When Cs2AgSbCl6 double perovskite [Fm-3m] is calculated with the study of doping limits (r2SCAN+rVV10, against HSE06's band edges), the n-type doping limit below the conduction-band bottom is 1.61 eV and the p-type doping limit above the valence-band top is -0.59 eV.
We ran r2SCAN on Ti3Re2OsSi3 [Amm2] and found that its formation energy is -0.81 eV/atom.
We ran r2SCAN on Lu$_2$Zr$_2$O$_7$ [C2/m, #12] and found that its formation energy is -3.68 eV/atom.
We ran PBE0 on Ca$_7$ZnF$_{16}$ [F$\bar{4}$3m, #216] (spin-restricted) and found that its density is 3.34 g/cm³.
When antiperovskite Ca₃TlN is calculated with PBEsol, the formation energy is -0.71 eV/atom.
When a (100)-oriented Na$_2$AgF$_4$ surface [P2$_1$/c, #14] is calculated with r2SCAN, the surface energy is 0.43 J/m2.
When CaInI$_3$ [Cmcm, #63] (ion: Mn2+) is calculated with r2SCAN+U, scaled to measurement, the energy of Mn²⁺'s emission from r2SCAN+U is 1.98 eV.
We ran HSE06 on silver aluminate [Pna2$_1$, #33] and found that its computed least direct gap is 2.60 eV, its computed band gap with spin-orbit coupling is 2.34 eV, its density is 5.39 g/cm³ and its energy above competing phases is 43 meV/atom. Measurements on AgAlO2 (Pna21) find a band gap of 2.95 eV (powder).
We ran r2SCAN on neutral V$_{N}$ in HfZr$_3$CN$_3$ [Pm$\bar{3}$m, #221] and found that its change of the net moment by a vacancy is 0.00 μB.
When Ba$_3$PtO$_4$ [P4/mbm, #127] is calculated with r2SCAN+rVV10, the net magnetic moment is 0.00 μB/atom.
When AgHg$_2$AlS$_4$ [Pmn2$_1$, #31] is calculated with HSE06, the computed band gap is 1.67 eV.
We ran r2SCAN+rVV10 on Cu$_{16}$Cd$_7$Sn$_8$WTe$_{16}$S$_{16}$ [Cm, #8] and found that its bulk modulus is 57 GPa.
When SrCa$_2$O$_3$ [P$\bar{3}$m1, #164] is calculated with r2SCAN, the density is 4.02 g/cm³, the energy above competing phases is 25 meV/atom and the cohesive energy is 5.52 eV/atom.
We ran PET-MAD, on structures that it relaxed and DFT didn't on a (101)-oriented NbBO$_4$ surface [I4$_1$/amd, #141] (remark: on (101), C next to Nb, H to Nb and O) and found that its barrier to splitting gaseous CH4 by a learned potential, which relaxed the structures is 1.39 eV, its barrier to splitting adsorbed CH4 by a learned potential, which relaxed the structures is 1.60 eV and its transition-state energy for splitting CH4 by a learned potential, which relaxed the structures is 1.39 eV.
When Ba$_2$ZnP$_2$ [Ibam, #72] is calculated with r2SCAN+rVV10, the binding energy of a hydrogen-like acceptor is 53.5 meV, the orbital radius of a hydrogen-like acceptor is 6.4 Å, the binding energy of a hydrogen-like donor is 21.5 meV, the orbital radius of a hydrogen-like donor is 16.7 Å and the static permittivity that screens a point charge is 19.9.
We ran HSE06 on In$_{24}$MoAs$_7$Te$_{24}$ [Cm, #8] and found that its computed band gap is 0.60 eV.
We ran r2SCAN on Y2Cu5Al5 [Pmmm] and found that its density is 5.44 g/cm³, its energy above competing phases is -17 meV/atom, its cohesive energy is 4.29 eV/atom and its states at Fermi level is 0.27 per eV per atom.
We ran r2SCAN+rVV10 on Sr2CuO2Br [R-3m] and found that its bulk modulus is 56 GPa.
We ran r2SCAN+rVV10 on Y$_3$SCl$_3$ [R$\bar{3}$, #148] and found that its density is 3.83 g/cm³, its energy above competing phases is 50 meV/atom, its cohesive energy is 5.07 eV/atom and its states at Fermi level is 0.37 per eV per atom.
We ran HSE06 on Hg$_2$MnBr$_6$ [P$\bar{3}$1m, #162] and found that its computed band gap is 2.67 eV.
We ran r2SCAN on ZrTi$_5$N$_2$ [P3m1, #156] and found that its density is 5.16 g/cm³, its energy above competing phases is 141 meV/atom, its cohesive energy is 5.79 eV/atom and its states at Fermi level is 0.93 per eV per atom.
We ran r2SCANh on Mg8BeZn7Si16As32 [I-4] and found that its volume is 22.2 Å³/atom.
We ran r2SCAN+rVV10 on Li2Sn2S3 [C2/m] and found that its bulk modulus is 32 GPa.
We ran r2SCAN on In$_8$SbP$_7$ [F$\bar{4}$3m, #216] and found that its volume is 26.8 Å³/atom.